{"compound": "Ta3V3C2N", "space_group": "P3", "system": "constrained to the Ta3Nb3C2N lattice", "method": "PBEsol", "D(E) averaged from about 0.2 eV below to about 0.2 eV above EF [states/eV per atom]": 0.510}
{"compound": "InAsSTe2", "system": "sheet", "method": "PBE", "D(E) averaged from about 0.2 eV below to about 0.2 eV above EF [states/eV per atom]": 0.124}
{"compound": "La2PbGeO6", "space_group": "P4/mmm", "method": "r2SCAN", "D(E) averaged from about 0.2 eV below to about 0.2 eV above EF [states/eV per atom]": 0.500}
{"compound": "Ti2SeS", "space_group": "Pmm2", "system": "under biaxial strain of +1.2% in the (010) plane", "method": "r2SCAN", "remark": "doubtful", "D(E) averaged from about 0.2 eV below to about 0.2 eV above EF [states/eV per atom]": 0.165}
{"compound": "HfNiPb5", "space_group": "P4/mmm", "method": "PW91", "D(E) averaged from about 0.2 eV below to about 0.2 eV above EF [states/eV per atom]": 0.659}
{"compound": "WCrP2I2", "space_group": "P-6m2", "method": "PBE", "D(E) averaged from about 0.2 eV below to about 0.2 eV above EF [states/eV per atom]": 0.667}
{"compound": "Ag3Bi", "space_group": "Pm-3m", "method": "LDA", "D(E) averaged from about 0.2 eV below to about 0.2 eV above EF [states/eV per atom]": 0.287, "Fermi velocity averaged over the Fermi surface [10⁵ m/s]": 11.20}
{"compound": "Si", "space_group": "P63/mmc", "method": "PBE", "D(E) averaged from about 0.2 eV below to about 0.2 eV above EF [states/eV per atom]": 0.396}
{"compound": "VFeC", "space_group": "P3m1", "system": "+0.8% [0001] uniaxial strain", "method": "PW91", "D(E) averaged from about 0.2 eV below to about 0.2 eV above EF [states/eV per atom]": 0.897, "Fermi velocity averaged over the Fermi surface [10⁵ m/s]": 2.350, "spin polarisation near the Fermi level [%]": 20.52, "maximum spin magnetic moment on a single atom [μ_B]": 1.117}
{"compound": "gamma-TiCu", "space_group": "P4/nmm", "system": "at 16 GPa", "method": "r2SCAN", "D(E) averaged from about 0.2 eV below to about 0.2 eV above EF [states/eV per atom]": 0.526, "Fermi velocity averaged over the Fermi surface [10⁵ m/s]": 4.189}
{"compound": "Sr2TiNbO6", "space_group": "P4/mmm", "method": "r2SCAN", "D(E) averaged from about 0.2 eV below to about 0.2 eV above EF [states/eV per atom]": 0.204}
{"compound": "TiTaRu2", "space_group": "Fm-3m", "system": "constrained to the TiTaMo2 lattice", "method": "revPBE", "remark": "doubtful", "D(E) averaged from about 0.2 eV below to about 0.2 eV above EF [states/eV per atom]": 0.995}
{"compound": "Pb2Ti2P3F3", "space_group": "Pmmm", "system": "-4.5% biaxial strain in the (001) plane", "method": "PBE", "D(E) averaged from about 0.2 eV below to about 0.2 eV above EF [states/eV per atom]": 0.321}
{"compound": "iron monoaluminide", "space_group": "Pm-3m", "system": "P = 5 GPa", "method": "r2SCAN", "D(E) averaged from about 0.2 eV below to about 0.2 eV above EF [states/eV per atom]": 0.980, "Fermi velocity averaged over the Fermi surface [10⁵ m/s]": 3.373, "spin polarisation near the Fermi level [%]": -81.45, "maximum spin magnetic moment on a single atom [μ_B]": 0.805, "experiment": "FeAl (Pm-3m) at ambient pressure: ordered moment 0 μB (for Fe)"}
{"compound": "face-centered cubic palladium", "method": "WC+SOC", "D(E) averaged from about 0.2 eV below to about 0.2 eV above EF [states/eV per atom]": 2.171, "Fermi velocity averaged over the Fermi surface [10⁵ m/s]": 2.765}
{"compound": "VPtNi", "space_group": "Imm2", "system": "+1% [100] uniaxial strain", "method": "PBE", "D(E) averaged from about 0.2 eV below to about 0.2 eV above EF [states/eV per atom]": 0.816, "Fermi velocity averaged over the Fermi surface [10⁵ m/s]": 3.475, "strain energy [meV atom⁻¹]": 1.303, "uniaxial normal stress (compression negative) [GPa]": 2.522}